Calculated properties

| compound | symmetry | system | functional | average volume per atom [A^3/atom] | lab value |
|---|---|---|---|---|---|
| δ′-Ti2N | - | - | LDA | 12.0 | volume = 12.58 Å³/atom (diffraction) |
| CsTlVF2Br4 | I-4m2 | - | r²SCAN | 30.3 | - |
| WAl5 | R32 | -2% (10-10) biaxial strain | LDA+SOC | 14.4 | - |
| MgIn2Se4 | I-4 | - | HSE06 | 29.0 | - |
| FeCo3Zn3O8 | C2/m | - | PBE+U | 10.4 | - |
| PbSn4HgSe6 | P2/m | +1% (010) biaxial strain | PBEsol | 26.3 | - |
| Al6Te2Se3S | P3m1 | - | HSE06+D3(BJ) | 25.0 | - |
| C3H20Cl2N2O5Pt | P-1 | - | r2SCAN+D3(BJ) | 8.9 | volume = 9.32 Å³/atom (150 K, diffraction) |
| FeCoPd4Ni10 | C2/m | under uniaxial strain of -1% in the [010] direction | PET-OMat-S (machine-learned potential) | 12.2 | - |
| NaRhS2 | P-3m1 | - | PET-OMat-S (machine-learned potential) | 18.2 | - |
| ZrCo6P4 | P-6m2 | -1.2% (10-10) biaxial strain | PET-OMat-S (machine-learned potential) | 11.3 | - |
| Ti3Si4C7 | R3m | P = 3 GPa | PET-OMat-S (machine-learned potential) | 11.5 | - |